First-principles data

We ran r2SCAN on Mn2O12Rb5 (C2/m) and found that its crystallographic density Dx is 3.49 g/cm^3, its energy relative to competing phases is 27 meV/atom, its cohesive energy (E_coh) is 3.80 eV per atom and its density of states at the Fermi energy is 0.45 per eV per atom.
We ran r2SCAN on MgMn4O16Sc3Ti4 (P2/m) and found that its crystallographic density Dx is 4.25 g/cm^3, its cohesive energy (E_coh) is 6.25 eV per atom and its density of states at the Fermi energy is 0.135 per eV per atom.
We ran r2SCAN on Sc2O3 (R-3c) and found that its crystallographic density Dx is 3.92 g/cm^3 and its cohesive energy (E_coh) is 7.14 eV per atom. As measured, Sc2O3 (Ia-3) has a density of 3.864 g/cm³ (powder, given as specific gravity) and a cohesive energy of 7.03 eV per atom (with the zero-point motion left in, extrapolated to 0 K, from enthalpies of formation and atomisation).
We ran r2SCAN on Ir2Mn (Cmcm) and found that its crystallographic density Dx is 17.58 g/cm^3, its energy relative to competing phases is 109 meV/atom, its cohesive energy (E_coh) is 6.04 eV per atom and its density of states at the Fermi energy is 0.95 per eV per atom.
We ran r²SCAN+rVV10 on ClCs2Ir2P2 (I4/mmm) and found that its crystallographic density Dx is 7.06 g/cm^3, its energy relative to competing phases is 8 meV/atom, its cohesive energy (E_coh) is 4.79 eV per atom and its density of states at the Fermi energy is 0.15 per eV per atom.
When D023 MnPd3 is calculated with r2SCAN, the crystallographic density Dx is 10.46 g/cm^3, the energy relative to competing phases is -4 meV/atom, the cohesive energy (E_coh) is 4.25 eV per atom and the density of states at the Fermi energy is 0.77 per eV per atom.
We ran r2SCAN on spinel LiTi2O4 (Fd-3m) and found that its crystallographic density Dx is 3.75 g/cm^3, its energy relative to competing phases is -11 meV/atom, its cohesive energy (E_coh) is 6.29 eV per atom and its density of states at the Fermi energy is 0.28 per eV per atom.
We ran optB86b-vdW on HgTe (P3221) and found that its crystallographic density Dx is 8.78 g/cm^3 and its energy relative to competing phases is -75 meV/atom. Measurements on HgTe (F-43m) find a density of 8.079 g/cm³ (single crystal, 290 K).
When AlBaGaO4 (P6_3) is calculated with PBEsol, the crystallographic density Dx is 4.64 g/cm^3 and the energy relative to competing phases is 23 meV/atom.
When SbThZr (P4/nmm) is calculated with r2SCAN, the crystallographic density Dx is 9.06 g/cm^3, the cohesive energy (E_coh) is 5.51 eV per atom and the density of states at the Fermi energy is 0.594 per eV per atom.
When Cd3GeNi2 (Fd-3m) is calculated with r2SCAN, the crystallographic density Dx is 9.30 g/cm^3, the energy relative to competing phases is 11 meV/atom, the cohesive energy (E_coh) is 2.85 eV per atom and the density of states at the Fermi energy is 0.38 per eV per atom.
When B36HMo36 (I-4m2) (no spin) is calculated with r2SCAN, the crystallographic density Dx is 8.58 g/cm^3, the cohesive energy (E_coh) is 6.36 eV per atom and the density of states at the Fermi energy is 0.31 per eV per atom.
When PdTl2 (I4/mcm) is calculated with r2SCAN, the crystallographic density Dx is 12.65 g/cm^3, the energy relative to competing phases is 5 meV/atom, the cohesive energy (E_coh) is 2.92 eV per atom and the density of states at the Fermi energy is 0.40 per eV per atom.
We ran r²SCAN+rVV10 on RbBa3Hf3O8F3 (P4/nmm) and found that its crystallographic density Dx is 7.40 g/cm^3, its energy relative to competing phases is 16 meV/atom and its cohesive energy (E_coh) is 6.68 eV per atom.
When Ca3Ga (Pm-3m) is calculated with r2SCAN, the crystallographic density Dx is 2.58 g/cm^3, the energy relative to competing phases is 174 meV/atom, the cohesive energy (E_coh) is 2.43 eV per atom and the density of states at the Fermi energy is 0.90 per eV per atom.
When 3R-tantalum(IV) sulfide is calculated with vdW-DF3-opt2, the crystallographic density Dx is 7.07 g/cm^3, the energy relative to competing phases is -3 meV/atom and the density of states at the Fermi energy is 0.79 per eV per atom. In the lab, TaS2 (β, hexagonal) shows a density of 7.05 g/cm³.
When Cd3I5 (P3m1) is calculated with r²SCAN+rVV10, the crystallographic density Dx is 5.58 g/cm^3, the energy relative to competing phases is 13 meV/atom and the cohesive energy (E_coh) is 2.06 eV per atom.
We ran r2SCAN on B47CCrHf11Mg12 (Cm) and found that its crystallographic density Dx is 6.72 g/cm^3, its energy relative to competing phases is 48 meV/atom, its cohesive energy (E_coh) is 6.00 eV per atom and its density of states at the Fermi energy is 0.14 per eV per atom.
When Y4Al4O11 (P1) is calculated with r2SCAN, the crystallographic density Dx is 5.23 g/cm^3, the energy relative to competing phases is 82 meV/atom and the cohesive energy (E_coh) is 6.72 eV per atom.
We ran r2SCAN on Ge3Sc2Te (Cmcm) and found that its crystallographic density Dx is 5.92 g/cm^3, its energy relative to competing phases is 86 meV/atom, its cohesive energy (E_coh) is 4.38 eV per atom and its density of states at the Fermi energy is 0.39 per eV per atom.
When HgPbPdPt (Cmcm) is calculated with r2SCAN, the crystallographic density Dx is 15.04 g/cm^3, the cohesive energy (E_coh) is 3.47 eV per atom and the density of states at the Fermi energy is 0.323 per eV per atom.
We ran r2SCAN on pyrochlore lutetium dititanate and found that its crystallographic density Dx is 7.41 g/cm^3 and its cohesive energy (E_coh) is 7.04 eV per atom. As measured, it has a density of 7290 kg/m³.
When AlCuFO4P (P-1) is calculated with r2SCAN, the crystallographic density Dx is 4.08 g/cm^3, the energy relative to competing phases is 75 meV/atom and the cohesive energy (E_coh) is 5.34 eV per atom.
When Li2Se2Zn (P-4m2) is calculated with r²SCAN+rVV10, the crystallographic density Dx is 4.04 g/cm^3 and the cohesive energy (E_coh) is 3.19 eV per atom.